With PET-OMat-S (machine-learned potential), we obtain for B20 CoSi (at the lattice parameters of CoGe) (remark: without LO-TO splitting) an ω<sub>max</sub>(Γ) of 363 cm^-1. When unstrained CoSi (B20 cubic, P213) is measured, the highest zone-centre phonon is 423.4 cm⁻¹ (single crystal, 40 K, inelastic neutron scattering).

With DFT-PBEsol, we obtain for AsInNSb (No. 160) (remark: without LO-TO splitting) an ω<sub>max</sub>(Γ) of 518 cm^-1.